DD-RSH-CAM gives Y4Ti3O12 (space group R-3) (on the lattice of La4Ti3O12) a calculated band gap of 5.12 eV. DFT-PBEsol gives LiZrCu4 (space group F-43m) an E_f of -0.10 eV atom⁻¹. vdW-DF2 gives RuPtNi2Ge2 (space group P4mm) a total magnetic moment per atom of 0.00 μ_B/atom. Experimentally, Ga2O3 (corundum, R-3c) has a highest zone-centre phonon of 686.7 cm⁻¹ (film, Raman scattering). DFT-PBEsol gives α-Ga₂O₃ (remark: without LO-TO splitting) a top zone-centre optical mode of 669 cm-1.